First-principles data

When ordered Zr₀.₇₅Ti₀.₂₅O₂ (No. 38) is calculated with SevenNet-0 (machine-learned potential), the mean atomic volume is 11 Å3/atom. When δ2-MoN is calculated with LDA, the mean atomic volume is 10 Å3/atom. In experiments on MoN (P63mc), the volume is 10.01 Å³/atom (diffraction). We ran LDA on MoSeTe (P-3m1) and found that its computed band gap is 0.4 eV. When Sr₂SnTiO₆ (No. 25) (keeping the Ba₂SnTiO₆ lattice) is calculated with r²SCAN, the mean nearest-neighbour (NN) spacing is 2.120 Å and the ⟨d⟩ from the Sr site to its 12 NNs is 2.888 Å. When Cd₃ZnTe₂Se₂ (No. 6) is calculated with HSE06, the computed minimum direct energy gap is 1.381 eV. When YbZrWO₆ (No. 99) is calculated with PET-OMat-S (machine-learned potential) (remark: without LO-TO splitting), the ω_max(Γ) is 872 cm^-1. When PtHgSeTe (No. 123) is calculated with PBEsol, the D(E) averaged from about 0.2 eV below to about 0.2 eV above EF is 0.498 states/eV per atom and the average band velocity magnitude at EF is 9.017 10⁵ m/s. We ran MACE-MPA-0 (machine-learned potential) on Pb₃ZrHf₂O₉ (No. 123) (remark: without LO-TO splitting) and found that its ω_max(Γ) is 751 cm^-1. We ran revPBE on Pt2Si3 (P63/mmc) and found that its D(E) averaged from about 0.2 eV below to about 0.2 eV above EF is 0.309 states/eV per atom. When ordered MoS₀.₂₅Se₁.₇₅ (No. 6) (+1% strain applied along the [100] axis) is calculated with r2SCAN+D3(BJ), the mh* (harmonic average over directions) is 0.875 mₑ, the strain energy is 1.097 meV atom⁻¹ and the uniaxial normal stress (compression negative) is 1.732 GPa. When ordered Hf₀.₅Ti₀.₅O₂ (No. 119) (ε_biax = +1.2% in the (001) plane) is calculated with PET-MAD-S 1.6 (machine-learned potential), the mean atomic volume is 13 Å3/atom. When Ag₄LiF₅ (No. 166) is calculated with PBEsol, the crystal density is 7.117 g cm⁻³, the mean nearest-neighbour (NN) spacing is 2.321 Å, the a is 2.989 Å, the c-axis length is 48.26 Å and the ⟨d⟩ from the Ag site to its 6 NNs is 2.450 Å.